Computed values

Compound	Space group	Case	experiment	Method	Remark	Computed smallest direct gap [eV]
Cd₃AsBr₂Cl	#6	on the lattice of Cd3SbBr2Cl	-	DFT-HSE06	-	1.690
Zn₂MgSSe₂	#119	-	-	DFT-HSE06	-	3.064
yttrium rhodium telluride YRhTe	#216	-	-	DFT-PBEsol	-	0.336
SnCsFBr₂	#11	at 6 GPa	-	DFT-r2SCAN	-	3.310
Cd₃Sn₂SSe₄	#160	on the lattice of Sn2Ge3SSe4	-	HISS	doubtful: it relaxed to a cell whose proportions differ from the given one's by over 8%	1.554
alpha-SnS	Pnma	at 4.5 GPa	SnS (alpha-SnS, orthorhombic Pnma) at ambient pressure: smallest direct gap 1.3 eV (single crystal, 300 K, spectroscopic ellipsometry)	DFT (LDA)	-	0.642
magnesium mercury zinc selenide MgHg₂Zn₂Se₅	#119	-	-	evGW@r2SCAN	-	1.530
Hf-Rh-Bi compound HfRhBi	#216	on the lattice of HfRhSb	-	DD-PBE0	-	0.915
ordered Sr₀.₈Ba₀.₂S	#139	on the lattice of Sr4PbS5	-	DFT-HSE06	-	3.238
indium vanadium selenide In₃VSe₄	#217	-	-	DD-r2SCANH	-	2.013
hexagonal La₂O₃	-	-0.75% uniaxial strain along [1-100]	La2O3 (C-form, Ia-3): optical gap 5.6 eV (film, onset of strong absorption, UV absorption edge)	r2SCAN+SOC	-	4.336
Ra₂AsI	#166	-2% uniaxial strain along [11-20]	-	DFT-HSE06	-	1.877